{"formula": "Sc2CF2", "case": "neutral missing scandium atom (VSc) in a sheet, periodic cell with 35 atoms", "xc": "HSE06", "calculated widest gap near the Fermi level [eV]": 1.036, "calculated gap between filled and empty levels [eV]": 0.000, "largest spin moment on one atom [μB]": 0.214}
{"formula": "trigonal RhTaBaO6", "sg": "P312", "xc": "r²SCAN", "largest spin moment on one atom [μB]": 1.002}
{"formula": "CoVS3", "sg": "P21/m", "case": "(100) surface, 11.6 Å film", "xc": "PBEsol", "surface energy [J/m²]": 0.94}
{"formula": "(101) tetragonal Al2BaSi2 surface", "sg": "I4/mmm", "case": "12.0 Å thick film", "xc": "r²SCAN", "density of states within about 0.2 eV of the Fermi level [states/eV per atom]": 0.345}
{"formula": "TaMo2CN2", "sg": "P-6m2", "case": "neutral Ta vacancy, 24-atom cell", "xc": "rMS-RPBEl", "density of states within about 0.4 eV of the Fermi level [states/eV per atom]": 0.308}
{"formula": "tetragonal NiCa2N2", "sg": "I4/mmm", "case": "indium-on-nickel substitution (InNi), 1 in every 6 substituted", "xc": "PBEsol", "remark": "doubtful: it relaxed to a cell whose proportions differ from the given one's by over 8%", "net spin moment of the cell [μB]": 1.091, "largest spin moment on one atom [μB]": 0.934}
{"formula": "(001) monoclinic CrLa2O6 surface", "sg": "C2/c", "case": "4.0 Å thick film", "xc": "HISS+SOC", "ionization potential [eV]": 6.84}
{"formula": "monoclinic AgNa3Ra2Si2S8", "sg": "P2", "xc": "PBEsol", "density [g/cm³]": 4.051, "mean distance to the nearest neighbour [Å]": 2.416, "lattice constant a [Å]": 6.946, "lattice constant b [Å]": 7.997, "lattice constant c [Å]": 6.949, "β of the conventional cell [°]": 90.50}
{"formula": "trigonal Nb2SrBa3O9", "sg": "P-3m1", "case": "chlorine-on-oxygen substitution (ClO) (6-fold site), 1 in every 18 substituted", "xc": "optB88-vdW", "remark": "doubtful: it includes the strain energy of another functional's geometry", "substitution energy [eV]": 3.19}
{"formula": "(11-20) rhombohedral SrBaCl4 surface", "sg": "R-3m", "case": "10.0 Å thick film", "xc": "PBEsol+D3(BJ)", "calculated band gap [eV]": 4.67}
{"formula": "zinc-blende BeSe", "sg": "F-43m", "case": "germanium-on-selenium substitution (GeSe), 1 in every 27 substituted", "xc": "r²SCAN", "remark": "doubtful", "substitution energy [eV]": 4.82}
{"formula": "monoclinic MoCuO4", "sg": "C2/c", "xc": "PBEsol", "remark": "doubtful", "lattice constant b [Å]": 6.255}
{"formula": "orthorhombic NiPt2Cs2Se4", "sg": "Fmmm", "xc": "HSE06", "calculated band gap [eV]": 2.02}
{"formula": "3R-TaSe2", "sg": "R3m", "case": "bismuth-on-tantalum substitution (BiTa), with 11.1% bismuth", "xc": "LDA", "density of states within about 0.4 eV of the Fermi level [states/eV per atom]": 0.582}
{"formula": "Mg3Al2GeO8", "sg": "Cm", "case": "neutral O vacancy (site 6 of 8), 28-atom cell, from the pure elements", "xc": "r²SCAN", "defect formation energy [eV]": 7.10}
{"formula": "tetragonal AgCaF4", "sg": "I41/a", "xc": "rev-vdW-DF2", "remark": "doubtful: it includes the strain energy of another functional's geometry", "energy of formation [eV per atom]": -2.56}
{"formula": "rhombohedral Zr2Al4C5", "sg": "R-3m", "case": "molybdenum-on-zirconium substitution (MoZr), 1 in every 6 substituted", "xc": "optPBE-vdW", "remark": "doubtful: it includes the strain energy of another functional's geometry", "substitution energy [eV]": 2.23}
{"formula": "Pt3SeS5", "case": "Al substituting for Pt (next to 6 S) in a sheet, 1 in 9", "xc": "vdW-DF2", "remark": "doubtful: it includes the strain energy of another functional's geometry", "substitution energy [eV]": -1.44}
{"formula": "(110) cubic CoFeVTi surface", "sg": "F-43m", "case": "8.2 Å thick film", "xc": "BEEF-vdW", "work function [eV]": 4.57}
{"formula": "GeSe", "sg": "Imm2", "case": "(100) surface, 11.3 Å film", "xc": "HSE06", "ionization potential [eV]": 5.48, "expt.": "GeSe (orthorhombic layered, Pnma): ionisation energy 5.12 eV ((100) face, UPS)"}
{"formula": "ScAlN2", "sg": "Pmc21", "case": "Hg substituting for Al, 1 in 8", "xc": "PBEsol", "remark": "doubtful: the moment doesn't fit the electron count, so bands are partly filled on this k-mesh", "calculated widest gap near the Fermi level [eV]": 1.575, "calculated gap between filled and empty levels [eV]": 0.000}
{"formula": "monoclinic In2HgSe2Te2", "sg": "C2", "case": "lead-on-indium substitution (PbIn) (site 1 of 2), 1 in every 10 substituted", "xc": "TM", "remark": "doubtful", "net spin moment of the cell [μB]": 0.499, "largest spin moment on one atom [μB]": 0.063}
{"formula": "(010) monoclinic Cd3SeTe2 surface", "sg": "Cc", "case": "20.2 Å thick film", "xc": "PBEsol", "calculated smallest direct gap [eV]": 0.932}
{"formula": "rhombohedral FeLa2NaO6", "sg": "R-3", "xc": "r²SCAN+rVV10", "largest spin moment on one atom [μB]": 2.476}
{"formula": "Sc2Ga3AlN6", "sg": "Cmmm", "case": "(010) surface, 6.4 Å film", "xc": "HSE06", "ionization potential [eV]": 4.22}
{"formula": "hexagonal MoHf5N6", "sg": "P-6m2", "case": "neutral missing hafnium atom (VHf) (site 3 of 3), periodic cell with 48 atoms", "xc": "PBEsol", "density of states within about 0.4 eV of the Fermi level [states/eV per atom]": 0.350}
{"formula": "HfTaS2Se2", "sg": "P3m1", "case": "Cl substituting for S (next to 3 Hf), 1 in 8", "xc": "r²SCAN+D3(BJ)", "substitution energy [eV]": 0.11}
{"formula": "AgPSe", "sg": "Pnma", "case": "(100) surface, 12.3 Å film", "xc": "HISS+SOC", "remark": "doubtful", "calculated smallest direct gap [eV]": 0.525}
{"formula": "Ca5MnP4", "sg": "Cm", "xc": "r²SCAN", "remark": "not the ground state", "largest spin moment on one atom [μB]": 4.235}
{"formula": "(001) monoclinic Co2NiSe4 surface", "case": "15.8 Å thick film", "xc": "r²SCAN", "mean distance to the nearest neighbour [Å]": 2.320, "distance between the film's outermost nuclei [Å]": 15.30, "shortest distance between two atoms [Å]": 2.218}
{"formula": "β-AuTi3", "sg": "Pm-3n", "xc": "HSE06", "density of states within about 0.4 eV of the Fermi level [states/eV per atom]": 0.654}
{"formula": "B2 CoAl", "sg": "Pm-3m", "xc": "r²SCAN+SOC", "density of states within about 0.4 eV of the Fermi level [states/eV per atom]": 0.443}